First-principles data

Q: What does MACE-MPA-0 (machine-learned potential) give for orthorhombic V2CuS4 (Imm2, orthorhombic) (at a pressure of 10 GPa) (remark: without LO-TO splitting)?
A: The highest zone-center phonon is 414 cm-1.

Q: What does Hartree-Fock give for triclinic Zn3V2O8 (P-1, triclinic) (remark: without LO-TO splitting)?
A: The highest zone-center phonon is 1033 cm-1.

Q: What does HISS give for 3R-CuInO2 (-0.75% uniaxial deformation along [11-20]) (remark: without LO-TO splitting)?
A: The highest zone-center phonon is 706 cm-1.
In the lab, unstrained CuInO2 (3-layer polytype, R-3m) shows a highest zone-centre phonon of 678 cm⁻¹ (powder, Raman).

Task: estimate the HISS result for rhombohedral Cd2Zn3SSe4 (R3m, rhombohedral) (remark: without LO-TO splitting).
Answer: highest zone-center phonon 327 cm-1

Q: What does r2SCAN give for orthorhombic AuSi (Pnma, orthorhombic) (lattice parameters set to AuAl values) (remark: without LO-TO splitting)?
A: The highest zone-center phonon is 301 cm-1.

Task: estimate the HSE06 result for ZrCo3B (Pm-3m) (on the lattice of ZrRh3B) (remark: without LO-TO splitting).
Answer: highest zone-center phonon 546 cm-1

Q: What does PBEsol give for monoclinic LaHS2 (P2_1/m, monoclinic) (-3% [100] uniaxial strain, lateral dimensions fixed) (remark: without LO-TO splitting)?
A: The highest zone-center phonon is 2555 cm-1.

Task: estimate the PET-OMat-S (machine-learned potential) result for Zr2TiPtSi4 (Pm) (remark: without LO-TO splitting).
Answer: highest zone-center phonon 416 cm-1

Q: What does PBEsol give for cubic Al3Y (Pm-3m, cubic) (lattice parameters set to Mg3Y values) (remark: without LO-TO splitting)?
A: The highest zone-center phonon is 177 cm-1.

Task: estimate the SevenNet-l3i5 (machine-learned potential) result for rhombohedral Zr2Pt3In2 (R-3m, rhombohedral) (remark: without LO-TO splitting).
Answer: highest zone-center phonon 172 cm-1

Task: estimate the PBE0 result for tetragonal LiHg2BSe4 (I-4, tetragonal) ((001) in-plane biaxial strain of +1.5%) (remark: without LO-TO splitting).
Answer: highest zone-center phonon 576 cm-1

Task: estimate the PBE0 result for tetragonal Bi2O2Se (I4/mmm, tetragonal) ([001], [110] shear strain component = +3%) (remark: without LO-TO splitting).
Answer: highest zone-center phonon 441 cm-1

Q: What does PBEsol give for Pd2CdCu3 (P4/mmm) (remark: without LO-TO splitting)?
A: The highest zone-center phonon is 217 cm-1.

Q: What does PET-MAD-S 1.6 (machine-learned potential) give for hexagonal Ca2AuCuP2 (P-6m2, hexagonal) (remark: without LO-TO splitting)?
A: The highest zone-center phonon is 286 cm-1.

Task: estimate the PET-MAD-S 1.6 (machine-learned potential) result for monoclinic Ca6Se3O2 (C2/m, monoclinic) ((001) in-plane biaxial strain of -0.5%) (remark: without LO-TO splitting).
Answer: highest zone-center phonon 310 cm-1

Task: estimate the r2SCAN result for orthorhombic Ga3AlPAs3 (Pmm2, orthorhombic) (remark: without LO-TO splitting).
Answer: highest zone-center phonon 418 cm-1